DFT results

* lithium fluoride (LiF) (Fm-3m): GW (G0W0@LDA) calculated lowest direct band-gap energy E_dir 14.87 eV [measured: band gap 14.2 eV (bulk)]
* HfSnSi2O8 (I-4m2): DFT-PBEsol calculated lowest direct band-gap energy E_dir 2.870 eV
* fluorite zirconia: DFT-r2SCAN calculated lowest direct band-gap energy E_dir 4.269 eV [measured: ZrO2 (monoclinic, P21/c): smallest direct gap 5.3 eV (electron energy loss spectroscopy)]
* Li2NbTaO6 (R3): DFT (LDA) calculated lowest direct band-gap energy E_dir 4.089 eV
* Cs2Sn2Cl3Br3 (Pmm2): optB88-vdW calculated lowest direct band-gap energy E_dir 1.003 eV [measured: CsSnCl1.5Br1.5 (alloy, Pm-3m): band gap 2.26 eV (diffuse reflectance)]
* CdZn5S6 (R3m), +2% uniaxial strain along [0001]: LAK calculated lowest direct band-gap energy E_dir 2.518 eV
* YNbO4 (P21): PBE0@PBE calculated lowest direct band-gap energy E_dir 5.571 eV [measured: YNbO4 (monoclinic fergusonite, C2/c): band gap 4.56 eV (powder, 300 K, diffuse reflectance)]
* Cd4SeTe3 (P3m1), +2% biaxial strain in the (0001) plane, other dimensions held: DFT-PBE calculated lowest direct band-gap energy E_dir 0.261 eV
* InSc3O6 (Pm), at 8 GPa: GW (G0W0@PBEsol) calculated lowest direct band-gap energy E_dir 4.363 eV
* SnPbSeTe, isolated sheet: HSE06@PBE calculated lowest direct band-gap energy E_dir 0.872 eV
* Ga2Ge4O11 (P-1): DFT (LDA) calculated lowest direct band-gap energy E_dir 1.849 eV
* InSc2BN4 (Cm), +1.5% biaxial strain in the (010) plane: r2SCANh calculated lowest direct band-gap energy E_dir 1.696 eV